Simulation summary

crystal	space group	system	functional	volume [Å³/atom]	expt.
Al2InO6Sc	P2_1/c, #14	+1% biaxial strain in the (001) plane	DFT-r2SCAN	11.1	-
FRb	F-43m, #216	-	DFT-PBE	31.1	FRb (Fm-3m): volume 22.43 Å³/atom (diffraction)